Computed values

Formula, Symmetry, System, Functional, Remark, Result, expt.
KCu2NbSe4, Ama2, -0.8% biaxial strain in the (001) plane, GGA-PBE, -, theoretical minimum direct energy gap 1.462 eV, -
Hf3Nb3C2N4, C2/m, "ordered, space group C2/m, 33% unlike pairs", revTPSS, doubtful: it includes the strain energy of another functional's geometry, energy relative to the C2/m ordering with 50% unlike pairs 5.440 meV/atom, -
ordered Si0.5Ge0.25Sn0.25, P-4m2, +1% biaxial strain parallel to (001), PET-MAD-S 1.6 (machine-learned potential), -, ΔE vs. the undeformed cell 1.548 meV/atom; avg. in-plane stress (+ = tension) 1.007 GPa, -
Pb3CdSSe3, R3m, +1% biaxial strain parallel to (0001), GGA-PBEsol, -, length of lattice vector a 4.244 angstrom; unit-cell parameter c 40.53 angstrom; theoretical density 7.904 g/cm^3; ⟨d_NN⟩ 2.940 angstrom; smallest first-neighbour distance of cadmium 2.861 angstrom; maximum first-shell bond length around cadmium 2.861 angstrom, -
PbHfO3, Amm2, +1.2% biaxial strain in the (100) plane, optB86b-vdW, -, theoretical minimum direct energy gap 2.941 eV, "unstrained PbHfO3 (perovskite, Pbam): band gap = 3.4 eV (optical measurement)"
InAl5N6, P3m1, -, GGA-PBEsol, -, low-frequency dielectric constant 9, -
MnCoB4, Pmm2, -, CHGNet 0.3.0 (machine-learned potential), -, volume per atom 8 Å³/atom, -
aluminum orthoarsenate (AlAsO4), I-4, -, HSE03, -, theoretical E_g 6.0 eV, -